[HSE06@PBE] ZrSi2O6 (C222), +2% uniaxial strain along [100]: calculated energy gap = 6.73 eV
[r2SCAN] W4GaSe8 (F-43m): calculated energy gap = 0.00 eV
[PBE0] monoclinic Al3InN4 (Cm), at the lattice parameters of GaAl3N4: calculated energy gap = 4.98 eV
[WC] orthorhombic Na3InSe2 (Pmmm), at p = 0.5 GPa: calculated energy gap = 0.00 eV
[revPBE] Li2CuW2O8 (P-1), +3% uniaxial strain along [100], other dimensions held: calculated energy gap = 0.48 eV
[PBEsol] orthorhombic AlCuNBr (I212121): calculated energy gap = 0.24 eV
[HSE06@PBE] gallium monosulfide, free-standing 2D crystal: calculated energy gap = 3.27 eV
[r2SCAN0] tetragonal lanthanum orthoniobate (P-4m2): calculated energy gap = 3.88 eV; vs experimental value: LaNbO4 (monoclinic fergusonite, C2/c): band gap = 4.35 eV (powder, UV-vis diffuse reflectance)
[PBEsol] trigonal ZnCdSe2 (P3m1), at the lattice parameters of CdZnS2: calculated energy gap = 0.92 eV; vs experimental value: unstrained ZnCdSe2 (alloy, F-43m): band gap = 2.1 eV (experimental value quoted from Adachi's 2009 compilation)
[LDA] monoclinic Ni3Te2 (P21/m), +1% biaxial strain parallel to (001): calculated energy gap = 0.00 eV
[PBE] W3S5Se, free-standing 2D crystal, uniaxially strained by +2.25% along a shortest lattice vector: calculated energy gap = 1.55 eV
[LDA] orthorhombic Al8Co2MgCa (Cmmm), -1% biaxial strain parallel to (001): calculated energy gap = 0.00 eV
[PBE] w-BN (P63mc), +1% uniaxial strain along [0001]: calculated energy gap = 5.24 eV; vs experimental value: unstrained BN (hexagonal, P63/mmc): band gap = 6.4 eV (approximate)
[PBEsol] trigonal InAlN2 (P3m1): calculated energy gap = 1.03 eV; vs experimental value: Al0.5In0.5N (alloy, wurtzite, P63mc): optical gap = 2.56 eV (film, sputtered on sapphire, degenerate n-type 10^20-10^21 cm-3, Burstein-Moss shifted)
[WC] tetragonal AlIn3P4 (P-4m2), at the lattice parameters of Ga3AlP4: calculated energy gap = 1.23 eV; vs experimental value: AlIn3P4 (alloy, P63mc): band gap = 2.05 eV (nanostructure, 300 K, cathodoluminescence)
[PBE0@PBE] orthorhombic ZnMg2O3 (Immm), -2.4% biaxial strain in (010), no Poisson relaxation: calculated energy gap = 5.92 eV
[r2SCAN+rVV10] trigonal AlSbNP (P3m1): calculated energy gap = 0.00 eV
[HSE03] hexagonal GaB3N2P2 (P-6m2): calculated energy gap = 0.99 eV
[PBE+D3] hexagonal aurous chloride (P63mc) (remark: doubtful: so small a gap may close between the k-points): calculated energy gap = 0.09 eV
[optB88-vdW] Bi2Pd (I4/mmm): calculated energy gap = 0.00 eV; vs experimental value: band gap = 0 eV (a metal, no gap)
[HSE06] trigonal Sc2S2Se (P-3m1): calculated energy gap = 1.82 eV
[LAK] Ta3Si (Pm-3n), on the lattice of V3Si: calculated energy gap = 0.00 eV; vs experimental value: unstrained Ta3Si (A15, Pm-3n): band gap = 0 eV (a metal, no gap)
[AM05] tetragonal Zr2GeSiO8 (I-4): calculated energy gap = 3.96 eV
[GW (G0W0 from PBE)] wurtzite aluminium nitride, uniaxial ε_[11-20] = +1.5%, ε_⊥ = 0: calculated energy gap = 5.60 eV; vs experimental value: unstrained AlN (wurtzite, P63mc): band gap = 6.28 eV (300 K)
[HSE06@PBE] monoclinic SnGe3O8 (C2/m), -1% [001] uniaxial strain: calculated energy gap = 3.43 eV
[PBEsol+D3] trigonal GaIn3Se3S (P3m1), +1.2% biaxial strain parallel to (0001): calculated energy gap = 0.18 eV
[revPBE] tetragonal ZnMn3 (I4/mmm): calculated energy gap = 0.00 eV
[PBE] GaAl2Sb2As (P3m1) (remark: doubtful: the gap is so narrow that the bands may be crossed or inverted): calculated energy gap = 0.06 eV
[GLLB-SC] Na3SbS4 (I-43m), +2% uniaxial strain along [111], other dimensions held: calculated energy gap = 3.56 eV
[PBE] hexagonal bismuth(III) chloride (P63/m): calculated energy gap = 3.02 eV
[GLLB-SC] monoclinic ZnCd3Te4 (Cm), +1.5% biaxial strain parallel to (001): calculated energy gap = 1.26 eV
[B3LYP] trigonal AlGaSc2N4 (P3m1): calculated energy gap = 4.46 eV